Formula; Space group; Case; observed; Theory; Remark; Result
ScAuAg2; P4mm; -; -; SevenNet-0 (machine-learned potential); -; "shear modulus (Hill average) 19.32 GPa; Young's modulus (Hill average) 54.15 GPa; elastic constant C11 116.8 GPa; elastic constant C12 90.55 GPa; elastic constant C13 86.29 GPa; elastic constant C33 89.18 GPa"
Y2MnRu3Si4; C222; -; -; PBEsol; doubtful: it relaxed to a cell whose proportions differ from the given one's by over 8%; "density of states within about 0.4 eV of the Fermi level 0.593 states/eV per atom; spin polarisation near the Fermi level -15.21 %; shear modulus (Hill average) 79.60 GPa; Young's modulus (Hill average) 204.3 GPa; highest zone-centre vibration of the computed cell 403.3 cm⁻¹; largest spin moment on one atom 2.052 μB"
GaAlN2; P3m1; -; -; PET-MAD-S 1.6+D3(BJ) (machine-learned potential); -; formation energy -1.21 eV/atom
In2Si; I4/mcm; lattice parameters set to In2Al values; -; HSEsol; -; density of states within about 0.2 eV of the Fermi level 0.495 states/eV per atom
Hf2ZrVN4; P3m1; -; -; r2SCAN+SOC; -; computed band gap 0.00 eV
Ba2HFCl2; P-4m2; -; -; SevenNet-l3i5+D3(BJ) (machine-learned potential); -; lowest optical phonon at the zone centre (negative if imaginary) 74.38 cm⁻¹
Co2GaGe; Fm-3m; (001) plane strained biaxially by +1.5%; -; r²SCAN; -; "density of states within about 0.2 eV of the Fermi level 0.325 states/eV per atom; mean Fermi velocity 6.135 10⁵ m/s; spin polarisation near the Fermi level 19.34 %; largest spin moment on one atom 0.837 μB; energy relative to the unstrained cell 4.387 meV/atom; mean in-plane stress, positive in tension 3.879 GPa"
ZnSiSe3; R-3; -; -; LDA; doubtful: it relaxed to a cell whose proportions differ from the given one's by over 8%; lowest optical phonon at the zone centre (negative if imaginary) 36.87 cm⁻¹
TaTi3Si2Ge2; Pmmm; -; -; MACE-MPA-0 (machine-learned potential); without LO-TO splitting; highest zone-center phonon 330 cm-1
BaNbRhAs2; I-4m2; -; -; PBEsol; doubtful; resistivity at 300 K 126.2 μΩ cm
ZrRuCoGa; F-43m; -; -; HISS; -; volume 14.2 Å³/atom
CaAuZn2Si; I4mm; -2.4% strain applied along the [100] axis; -; PET-OMAD-S (machine-learned potential); -; lowest optical phonon at the zone centre (negative if imaginary) 94.31 cm⁻¹
HfZr3CN3; Pm-3m; -; -; PET-OMAD-S (machine-learned potential); -; "longitudinal speed of sound in a polycrystal 6.987 km/s; transverse speed of sound in a polycrystal 4.071 km/s; elastic Debye temperature 589.0 K"
SrScAg2; P4/mmm; -; -; PBEsol; -; "mean Fermi velocity 3.994 10⁵ m/s; shear modulus (Hill average) 23.97 GPa; Young's modulus (Hill average) 62.57 GPa; elastic constant C11 74.54 GPa; elastic constant C12 44.10 GPa; elastic constant C13 37.92 GPa"
SnCu; R-3m; -; SnCu (P63/mmc): volume = 19.33 Å³/atom (diffraction); vdW-DF-cx; -; volume 18.4 Å³/atom
kotulskite (PdTe); -; (0001) plane strained biaxially by +0.5%; unstrained PdTe (P63/mmc): volume = 21.17 Å³/atom (diffraction); r²SCAN; -; volume 21.8 Å³/atom